When GaInHg4Ag2Se8 in Pm is calculated with PET-OMat-S (machine-learned potential), the formation energy from the elements is -0.3 eV/atom.
When a (10-10)-oriented surface of Ga2NiBa in R-3m (6.0 Å film) is calculated with DFT-PBEsol, the surface energy γ is 1.1 J/m².
We ran DFT-r2SCAN on Mo substituting for V (site 2 of 2) in NbV4B6 in Cmmm (1 in 16) (remark: doubtful: it includes the strain energy of another functional's geometry) and found that its substitution energy E_sub is 0.7 eV.
When the (010) surface of RbH2OF in Pnma (4.1 Å film) is calculated with PET-OMat-S (machine-learned potential) (remark: doubtful: the cells may differ in a second way, such as a distortion that only some of them made, so their differences needn't come from the stated change), the surface energy γ is 0.2 J/m².
When Mn2CaNAs in Cmcm is calculated with DFT-r2SCAN, the lattice parameter a is 3.763 Å, the b is 11.66 Å and the unit cell dimension c is 7.258 Å.
We ran DFT (LDA) on a (001) slab of Pt2Fe3 (about 9 Å thick ({100} on the underlying cubic axes)) and found that its average DOS within approximately ±0.2 eV of the Fermi level is 0.998 states/eV per atom, its spin polarisation of the electronic states near the Fermi level is -60.69 % and its largest local spin magnetic moment μ_spin is 2.965 Bohr magnetons.
We ran DFT-HSE06 on the (11-20) surface of HgZn3STe3 in P3m1 (10.6 Å film) and found that its EA is 3.6 eV.
We ran DFT-r2SCAN on a free-standing 2D crystal of NiFeTe and found that its lattice parameter a is 4.033 Å and its thickness between the outermost atoms is 4.546 Å.
We ran PET-MAD-S 1.6 (machine-learned potential) on a (110)-oriented surface of RhNb3 in Fm-3m (6.8 Å film) and found that its surface energy γ is 2.4 J/m².
When a (001)-oriented surface of NbTaHf2Ge2 in Immm (7.3 Å film) is calculated with r2SCAN+SOC, the average DOS within approximately ±0.2 eV of the Fermi level is 0.524 states/eV per atom.
When CuHfSi2 in P4/nmm is calculated with r2SCAN-L, the average DOS within approximately ±0.2 eV of the Fermi level is 0.398 states/eV per atom.
When Se_{Ni}^0 in TlNi2Se2 in I4/mmm (25-atom cell, from the pure elements) is calculated with DFT (LDA) (remark: doubtful: it includes the strain energy of another functional's geometry), the formation energy is 1.2 eV.
We ran DFT-PBEsol on a (010) slab of Y6N5F (about 10 Å thick ({110} on the underlying cubic axes)) and found that its calculated energy gap is 0.0 eV.
We ran r2SCAN0 on K3Ni2F7 in I4/mmm (remark: not the ground state) and found that its calculated largest eigenvalue gap in the neighborhood of the Fermi level is 7.431 eV, its calculated energy of the lowest unoccupied state relative to the highest occupied state is 7.431 eV and its largest local spin magnetic moment μ_spin is 1.829 Bohr magnetons.
When a (10-10)-oriented surface of AgScGe in P-62m (7.9 Å film) is calculated with DFT-PBEsol, the electron work function is 3.9 eV.
When V_{Zn}^0 in ZnIrSrO5 in C2/c (32-atom cell, from the pure elements) is calculated with MACE-MPA-0 (machine-learned potential), the formation energy is 3.7 eV.
When In substituting for Si in Fe3Si in P63/mmc (16.7% In) is calculated with DFT-PBEsol, the average DOS within approximately ±0.4 eV of the Fermi level is 0.973 states/eV per atom, the spin polarisation of the electronic states near the Fermi level is -16.08 %, the total spin moment per cell is 34.9 Bohr magnetons and the largest local spin magnetic moment μ_spin is 2.016 Bohr magnetons.
When a (11-20) slab of InZnMg (about 9 Å thick, with Tl for the outermost In) is calculated with DFT-PBEsol, the average DOS within approximately ±0.2 eV of the Fermi level is 0.394 states/eV per atom.
We ran DFT-r2SCAN on Ge_{C} (site 3 of 5) in TiW2Si2C5 in R3m (1 in 20) and found that its lattice parameter a is 3.179 Å, its unit cell dimension c is 41.96 Å, its average distance from the dopant site to its 4 nearest neighbors is 2.478 Å and its ΔV_atom/V_atom is 2.992 %.
We ran PET-OMat-S (machine-learned potential) on Ni3Sb in I4/mmm and found that its atomic volume is 13 A^3/atom. As measured, Ni3Sb (Pmmn) has a volume of 13.02 Å³/atom (diffraction).
When V4K3CsN8 in P-4m2 is calculated with DFT-r2SCAN, the electron effective mass m* is 0.25 m0.
We ran SevenNet-l3i5 (machine-learned potential) on Ru_{Ir} in Al8Ir2Ti in Immm (1 in 6) and found that its substitution energy E_sub is 0.7 eV.
We ran DFT-r2SCAN on a (111) film of Y2FeGa6 (about 15 Å thick (on the ordered crystal's own axes), with Al for the outermost Ga) and found that its average DOS within approximately ±0.2 eV of the Fermi level is 0.313 states/eV per atom, its spin polarisation of the electronic states near the Fermi level is -11.68 % and its largest local spin magnetic moment μ_spin is 2.363 Bohr magnetons.
When Mg4TeS3 in Cm is calculated with DFT-PBEsol, the formation energy from the elements is -1.2 eV/atom.